AM05 predicts that VSSe (P3m1) (remark: doubtful) has a density of states at the Fermi level of 0.839 states/eV per atom and a highest spin magnetic moment among all atomic sites of 0.000 μ_B.
PBEsol gives Cd₅SSe₄ (R3m) (+3% equibiaxial strain in (001)) a volume per atom of 28.4 A^3/atom.
rev-vdW-DF2 gives Sc₂Ge₂Te₅ (P-3m1) (+2% [1-100] uniaxial strain) a cell parameter a of 4.228 Å, a cell length c of 16.96 Å, a density of 5.588 g/cm³, an average nearest-neighbour interatomic distance of 2.920 Å, a shortest Te–neighbor distance in the first coordination shell of 2.846 Å and a d_max from Te to its first coordination shell of 3.096 Å.
GW (G₀W₀@LDA) gives MgZnO₂ (P3m1) (+2% equibiaxial strain in (0001)) a calculated smallest direct gap of 3.664 eV. Experiment gives MgZnO2 (alloy, P63mc) a band gap of 4.5 eV (film).
PBE gives Ti₆CN₅ (P2/m) (+0.8% equibiaxial strain in (001)) an electronic density of states near the Fermi level (within about 0.4 eV) of 0.383 states/eV per atom.
PET-OMat-S (machine-learned potential) gives CrTiCN (Cm) a volume per atom of 9.4 A^3/atom.
GFN1-xTB (tight binding) predicts that W₃VS₆Se₂ (Imm2) has a volume per atom of 16.9 A^3/atom.
r2SCAN+D3(BJ) predicts that In₃GaSe₃S (P3m1) (at a pressure of 4 GPa) has a volume per atom of 24.9 A^3/atom.